DFT results

With r²SCAN, we obtain for B<sub>3</sub>As<sub>2</sub>Sb (space group Imm2, no. 44) (remark: without LO-TO splitting) a highest phonon wavenumber at q = 0 (without LO–TO splitting) of 684 cm-1.

Calculations on Ag2RbPS4 (space group I-42m) with SOGGA (remark: without LO-TO splitting) yield a highest phonon wavenumber at q = 0 (without LO–TO splitting) of 522 cm-1.

With HSE06, we obtain for ScAu<sub>5</sub> (space group F-43m, no. 216) (remark: without LO-TO splitting) a highest phonon wavenumber at q = 0 (without LO–TO splitting) of 244 cm-1.

With PBEsol, we obtain for ordered Si<sub>0.5</sub>Ge<sub>0.5</sub> (space group P-6m2, no. 187) (remark: without LO-TO splitting) a highest phonon wavenumber at q = 0 (without LO–TO splitting) of 459 cm-1. In experiments on Si0.5Ge0.5 (diamond-type random alloy, Fd-3m), the highest zone-centre phonon is 490 cm⁻¹ (film, 300 K, Raman scattering).

With rigid-ion Morse (force field), we obtain for argutite (germanium dioxide) ([001]–[110] shear strain: +4.5%) (remark: without LO-TO splitting) a highest phonon wavenumber at q = 0 (without LO–TO splitting) of 979 cm-1. Experimentally, unstrained GeO2 (rutile, P42/mnm) has a highest zone-centre phonon of 870 cm⁻¹ (B2g Raman).

With PBEsol, we obtain for SrAg<sub>2</sub>GaZn (space group Imm2, no. 44) (remark: without LO-TO splitting) a highest phonon wavenumber at q = 0 (without LO–TO splitting) of 197 cm-1.

Calculations on HfAu4 (space group I4/m) with PET-OMat-S (machine-learned potential) (remark: without LO-TO splitting) yield a highest phonon wavenumber at q = 0 (without LO–TO splitting) of 130 cm-1.

Calculations on Ti<sub>2</sub>SiC (space group P4/mmm, no. 123) (uniaxial [100] strain of +1%) with SevenNet-l3i5 (machine-learned potential) (remark: without LO-TO splitting) yield a highest phonon wavenumber at q = 0 (without LO–TO splitting) of 527 cm-1.

Calculations on Zr6PtSi2 (space group P-62m) with PET-MAD-S 1.6 (machine-learned potential) (remark: without LO-TO splitting) yield a highest phonon wavenumber at q = 0 (without LO–TO splitting) of 296 cm-1.

Calculations on MgAg<sub>2</sub>SnS<sub>4</sub> (space group P-42m, no. 111) with HSE06 (remark: without LO-TO splitting) yield a highest phonon wavenumber at q = 0 (without LO–TO splitting) of 339 cm-1.

With r²SCAN, we obtain for YPd (space group Cmcm, no. 63) (remark: without LO-TO splitting) a highest phonon wavenumber at q = 0 (without LO–TO splitting) of 168 cm-1.

With MACE-MPA-0 (machine-learned potential), we obtain for LiBaOH (space group P4/nmm, no. 129) (remark: without LO-TO splitting) a highest phonon wavenumber at q = 0 (without LO–TO splitting) of 882 cm-1.